Simulation summary

[PBEsol] 39R-SiC in R3m: unit cell dimension a = 3.081 angstrom, lattice parameter c = 98.24 angstrom, mass density = 3.216 g cm⁻³, mean nearest-neighbor separation = 1.886 angstrom, shortest C nearest-neighbour distance = 1.885 angstrom, maximum first-shell C–neighbour separation r_max = 1.895 angstrom [lab value: a = 3.073, c = 82.96 Å (33R); SiC (α (6H), P63mc): density 3.2 g/cm³]
[PBEsol] beta-NbPO5 in #62, ε_[100] = +2%, uniaxial: unit cell dimension a = 11.56 angstrom, unit cell dimension b = 5.351 angstrom, lattice parameter c = 6.662 angstrom, mass density = 3.285 g cm⁻³, mean nearest-neighbor separation = 1.638 angstrom, shortest P nearest-neighbour distance = 1.530 angstrom [lab value: NbPO5 (Pnma): a = 11.304, b = 5.316, c = 6.64 Å (diffraction, on the paper's own axes)]
[PBEsol] orthorhombic SnGeSeTe in #38, -0.75% biaxial strain parallel to (001): unit cell dimension a = 5.875 angstrom, unit cell dimension b = 5.900 angstrom, lattice parameter c = 17.88 angstrom, mass density = 6.396 g cm⁻³, mean nearest-neighbor separation = 2.804 angstrom, shortest Se nearest-neighbour distance = 2.634 angstrom
[PBEsol] orthorhombic Si2CO6 in #21, under 5 GPa: unit cell dimension a = 4.826 angstrom, unit cell dimension b = 8.065 angstrom, lattice parameter c = 5.226 angstrom, mass density = 2.680 g cm⁻³, mean nearest-neighbor separation = 1.473 angstrom, shortest Si nearest-neighbour distance = 1.603 angstrom
[PBEsol] alpha-GeTe in #160, +1.6% biaxial strain parallel to (0001): unit cell dimension a = 4.230 angstrom, lattice parameter c = 10.33 angstrom, mass density = 6.230 g cm⁻³, mean nearest-neighbor separation = 2.853 angstrom, shortest Ge nearest-neighbour distance = 2.853 angstrom, maximum first-shell Ge–neighbour separation r_max = 3.138 angstrom [lab value: unstrained GeTe (R3m): density 6.2 g/cm³; unstrained GeTe (rhombohedrally distorted NaCl type, R3m): a = 4.19, c = 10.6 Å]
[PBE] monoclinic Hf2S3O in #4, +1.2% biaxial strain parallel to (001): unit cell dimension a = 5.914 angstrom, unit cell dimension b = 6.055 angstrom, lattice parameter c = 6.542 angstrom, mass density = 6.683 g cm⁻³, mean nearest-neighbor separation = 2.302 angstrom, shortest O nearest-neighbour distance = 2.104 angstrom
[PBEsol] trigonal AlBN2 in #156, -1% biaxial strain parallel to (0001): unit cell dimension a = 2.813 angstrom, lattice parameter c = 9.383 angstrom, mass density = 3.398 g cm⁻³, mean nearest-neighbor separation = 1.653 angstrom, shortest N nearest-neighbour distance = 1.518 angstrom, maximum first-shell N–neighbour separation r_max = 1.893 angstrom
[PBE] tetragonal SnCO4 in #82, +2.4% biaxial strain parallel to (001): unit cell dimension a = 4.958 angstrom, lattice parameter c = 6.472 angstrom, mass density = 4.064 g cm⁻³, mean nearest-neighbor separation = 1.505 angstrom, shortest Sn nearest-neighbour distance = 2.003 angstrom, maximum first-shell Sn–neighbour separation r_max = 2.003 angstrom
[PBEsol] tetragonal barium strontium titanium oxide BaSrTi2O6 in #123: unit cell dimension a = 3.932 angstrom, lattice parameter c = 7.858 angstrom, mass density = 5.696 g cm⁻³, mean nearest-neighbor separation = 2.116 angstrom
[PBE] orthorhombic scandium aluminum nitride Sc3AlN4 in #65: unit cell dimension a = 6.233 angstrom, unit cell dimension b = 8.892 angstrom, lattice parameter c = 3.127 angstrom, mass density = 4.176 g cm⁻³, mean nearest-neighbor separation = 2.187 angstrom
[PBE] orthorhombic intermetallic Pd3Zn3Al2 in #25: unit cell dimension a = 4.240 angstrom, unit cell dimension b = 5.674 angstrom, lattice parameter c = 4.910 angstrom, mass density = 8.004 g cm⁻³, mean nearest-neighbor separation = 2.670 angstrom, shortest Pd nearest-neighbour distance = 2.664 angstrom
[PBE] orthorhombic barium chromium aluminum germanide Ba7Cr2Al2Ge9 in #42: unit cell dimension a = 10.36 angstrom, unit cell dimension b = 26.26 angstrom, lattice parameter c = 8.671 angstrom
[PBE] alpha-Si3N4, under 6 GPa: unit cell dimension a = 7.765 angstrom, lattice parameter c = 5.631 angstrom, mass density = 3.169 g cm⁻³, mean nearest-neighbor separation = 1.732 angstrom, shortest Si nearest-neighbour distance = 1.725 angstrom, maximum first-shell Si–neighbour separation r_max = 1.752 angstrom [lab value: Si3N4 (α, P31c) at ambient pressure: density 3.2 g/cm³ (300 K); Si3N4 (α, hexagonal, P31c) at ambient pressure: a = 7.8 Å]
[PBEsol] tetragonal zirconium titanium nitride ZrTiN2 in #123, +0.5% biaxial strain parallel to (110): unit cell dimension a = 3.125 angstrom, lattice parameter c = 4.422 angstrom, mass density = 6.426 g cm⁻³, mean nearest-neighbor separation = 2.202 angstrom, shortest Zr nearest-neighbour distance = 2.202 angstrom, maximum first-shell Zr–neighbour separation r_max = 2.217 angstrom
[PBEsol] monoclinic Pt2PdTiSi3Ge in #6: unit cell dimension a = 5.580 angstrom, unit cell dimension b = 3.557 angstrom, lattice parameter c = 6.188 angstrom, mass density = 9.483 g cm⁻³, mean nearest-neighbor separation = 2.454 angstrom, angle between the a and c axes of the conventional cell = 90.54 degrees
[r2SCAN] monoclinic hafnium zirconium oxide HfZrO4 in #7, -0.5% biaxial strain parallel to (001): unit cell dimension a = 5.018 angstrom, unit cell dimension b = 5.227 angstrom, lattice parameter c = 5.084 angstrom, mass density = 8.310 g cm⁻³, mean nearest-neighbor separation = 2.058 angstrom, shortest O nearest-neighbour distance = 2.019 angstrom